Calculated properties

When GaPO4 (C2221) is calculated with HSE06@PBE, the theoretical lowest direct band-gap energy E_dir is 6.509 eV. Experiment gives GaPO4 (P3121) a band gap of 7.1 eV.
We ran HSE06@PBE on an ultrathin sheet of TaNbMo2O11 (R3m, No. 160) (1 monolayer) and found that its theoretical lowest direct band-gap energy E_dir is 4.282 eV.
When the (110) surface of GeSe2 (I-42d) (10.7 Å film) is calculated with HSE06@PBE, the theoretical lowest direct band-gap energy E_dir is 2.340 eV. Experimentally, bulk GeSe2 (P21/c) has a band gap of 2.5 eV (crystalline).
We ran HSE06@PBE on KAlF4 (I-4m2, No. 119) and found that its theoretical lowest direct band-gap energy E_dir is 8.592 eV.
When a sheet of SnSO4 (Pnma) (1 layer) is calculated with r2SCAN+rVV10, the theoretical lowest direct band-gap energy E_dir is 4.822 eV.
When an ultrathin sheet of alpha-PtO2 (P-3m1, No. 164) (1 monolayer) is calculated with PBE+D3(BJ), the theoretical lowest direct band-gap energy E_dir is 2.152 eV.
We ran revPBE on the Sc2CSe (11-20) surface (R-3m, No. 166) (5.3 Å thick layer) (remark: doubtful: the gap is so narrow that the bands may be crossed or inverted) and found that its theoretical lowest direct band-gap energy E_dir is 0.090 eV.
We ran hybrid DFT (HSE06) on the rutile-type ZrO2 (001) surface (9.7 Å thick layer) and found that its theoretical lowest direct band-gap energy E_dir is 5.421 eV. Experimentally, bulk ZrO2 (monoclinic, P21/c) has a smallest direct gap of 5.3 eV (electron energy loss spectroscopy).
We ran DFT-PBEsol on the (001) surface of Li4NH (I41/a) (12.3 Å film) and found that its theoretical lowest direct band-gap energy E_dir is 1.242 eV.
We ran HSE06@PBE on Mg4H2O5 (P-3m1, No. 164) and found that its theoretical lowest direct band-gap energy E_dir is 6.236 eV.
We ran DFT-PBEsol on the (010) surface of HfZrO4 (P21/m) (7.1 Å film) and found that its theoretical lowest direct band-gap energy E_dir is 3.557 eV.
We ran DFT-PBE on a sheet of BAs (P63/mmc) (2 layers) and found that its theoretical lowest direct band-gap energy E_dir is 0.288 eV. Measurements on bulk BAs (zinc blende, F-43m) find a smallest direct gap of 4.12 eV (300 K, spectroscopic ellipsometry).